At the DFT (r2SCAN) level, alpha-Bi2O3 [#14] shows a cell volume per atom of 16.6 Å^3/atom. When Bi2O3 (P21/c) is measured, the volume is 16.47 Å³/atom (diffraction). At the MACE-MPA-0 (machine-learned potential) level, monoclinic ordered Sn0.25Ge0.25Si0.5O2 [#6] shows a cell volume per atom of 9.5 Å^3/atom.